{"compound": "B2 CsBr", "method": "DFT-PBE", "lattice constant a [Å]": 4.390, "experimental value": "a = 4.29 Å (CsCl type (B2), 298 K)"}
{"compound": "kagome FeGe", "method": "BEEF-vdW", "lattice constant a [Å]": 4.992, "lattice constant c [Å]": 4.104, "experimental value": "a = 4.997 Å (hexagonal)"}
{"compound": "hexagonal InGaO3", "space_group": "P63/mmc, #194", "method": "LAK", "volume [Å³/atom]": 11.8, "experimental value": "volume = 11.42 Å³/atom (diffraction)"}
{"compound": "bismuthinite (Bi2S3)", "system": "after r2SCAN+rVV10 structural relaxation", "method": "HSE06 with spin-orbit coupling", "calculated least direct gap [eV]": 1.48, "experimental value": "Bi2S3 (Pnma): smallest direct gap = 1.7 eV (electrodeposited film)"}
{"compound": "wurtzite CdSe", "space_group": "P63mc", "system": "on the r2SCAN+rVV10 structure", "method": "LC-ωPBE", "calculated band gap [eV]": 6.06, "experimental value": "band gap = 1.7 eV (300 K)"}
{"compound": "orthorhombic Cs2HgSn3S8", "space_group": "P212121, #19", "method": "DFT-r2SCAN", "cohesive energy [eV per atom]": 3.26}
{"compound": "K2Hg3Sn2S8", "space_group": "Aea2", "system": "on the r2SCAN+rVV10 structure", "method": "G0W0 from PBE", "calculated least direct gap [eV]": 2.95}
{"compound": "erlichmanite (OsS2)", "method": "BLYP", "formation energy [eV/atom]": -0.27, "experimental value": "formation enthalpy = -0.504 eV/atom (298 K)"}
{"compound": "LaTi2Al20", "space_group": "Fd-3m", "method": "DFT (LDA)", "formation energy [eV/atom]": -0.26}
{"compound": "zircon-type NdVO4", "method": "r²SCAN0", "remark": "4f levels left out", "calculated least direct gap [eV]": 5.71, "experimental value": "optical gap = 3.72 eV (zircon, single crystal, 298 K, UV-vis absorption)"}
{"compound": "ZnSe", "system": "single point on the r2SCAN geometry", "method": "AFQMC", "cohesive energy [eV per atom]": 2.88, "experimental value": "cohesive energy = 2.7 eV per atom (zincblende)"}
{"compound": "NaCl-type BaO", "method": "r²SCAN0", "remark": "without LO-TO splitting", "highest zone-center phonon frequency [cm-1]": 119, "experimental value": "highest zone-centre phonon = 146 cm⁻¹ (infrared TO mode)"}
{"compound": "orthorhombic Cs2MgSn3Se8", "space_group": "P212121, #19", "method": "BLYP", "remark": "it relaxed far from the starting structure", "volume [Å³/atom]": 43.1, "experimental value": "volume = 33.29 Å³/atom (293 K, diffraction)"}
{"compound": "tetragonal PtHg2", "space_group": "P4/mmm, #123", "method": "MS2", "formation energy [eV/atom]": -0.12, "experimental value": "formation enthalpy = -44.4 kJ/mol (quoted)"}
{"compound": "α-SnSe", "space_group": "Pnma", "system": "on the r2SCAN+rVV10 structure", "method": "QSGW with the vertex", "calculated least direct gap [eV]": 1.63, "experimental value": "smallest direct gap = 1.07 eV (orthorhombic (GeS-type, Pnma), single crystal, 20 K, photoreflectance)"}
{"compound": "Hg7InS6Cl5", "space_group": "P-1", "method": "vdW-DF3-opt2", "formation energy [eV/atom]": -0.52}
{"compound": "LaCuOS", "space_group": "P4/nmm", "method": "r²SCAN+rVV10", "formation energy [eV/atom]": -2.30}
{"compound": "tetragonal Heusler Rh2FeSn", "method": "revPBE", "net magnetic moment [μB/atom]": 0.99, "experimental value": "saturation moment per atom = 0.925 μB"}
{"compound": "KBiSe2", "space_group": "R-3m", "method": "DFT-r2SCAN", "lattice constant a [Å]": 4.280, "lattice constant c [Å]": 23.100, "experimental value": "a = 4.264, c = 23.029 Å (298 K, synchrotron powder diffraction)"}
{"compound": "tetragonal EuWO4", "space_group": "I41/a, #88", "method": "HSEsol", "spin moment of Eu [μB]": 6.78, "spin moment of W [μB]": 0.01}
{"compound": "hexagonal ReB2", "method": "r²SCAN0", "formation energy [eV/atom]": -0.52}
{"compound": "half-Heusler TiCoSb", "space_group": "F-43m, #216", "method": "DFT-HSE06", "formation energy [eV/atom]": -0.55}
{"compound": "otavite (CdCO3)", "method": "r²SCAN+D4", "elastic constant C33 [GPa]": 109, "elastic constant C44 [GPa]": 37.4, "elastic constant C66 [GPa]": 47.1}
{"compound": "trigonal Ba5Ta4O15", "space_group": "P-3m1, #164", "method": "DFT-PBE", "volume [Å³/atom]": 14.7, "experimental value": "volume = 14.23 Å³/atom (diffraction)"}
{"compound": "A15 V3Ga", "space_group": "Pm-3n", "method": "r²SCAN+D4", "spin moment of V [μB]": 1.16}
{"compound": "K2Zn(CN)4", "space_group": "Fd-3m", "method": "PBE0", "isotropic shear modulus [GPa]": 4.76, "isotropic Young's modulus [GPa]": 13.1, "isotropic Poisson's ratio": 0.372, "elastic constant C11 [GPa]": 25.2, "elastic constant C12 [GPa]": 13.0, "elastic constant C13 [GPa]": 13.0}
{"compound": "hexagonal Cr2GaC", "space_group": "P63/mmc, #194", "method": "vdW-DF-cx", "volume [Å³/atom]": 10.9}
{"compound": "gamma-Si3N4", "method": "DFT-PBEsol", "lattice constant a [Å]": 7.749, "experimental value": "a = 7.8 Å (γ, powder, X-ray diffraction)"}
{"compound": "B1 CaSe", "method": "DFT (LDA)", "lattice constant a [Å]": 5.792, "experimental value": "a = 5.91 Å (rocksalt)"}
{"compound": "corundum-type Mg4Ta2O9", "method": "rev-vdW-DF2", "formation energy [eV/atom]": -3.01}
{"compound": "ZnIn2Te4", "space_group": "I-4", "method": "DFT-PBE", "formation energy [eV/atom]": -0.38}
{"compound": "ZrPd", "space_group": "Cmcm", "method": "vdW-DF3-opt2", "lattice constant a [Å]": 3.353, "lattice constant b [Å]": 10.342, "lattice constant c [Å]": 4.345}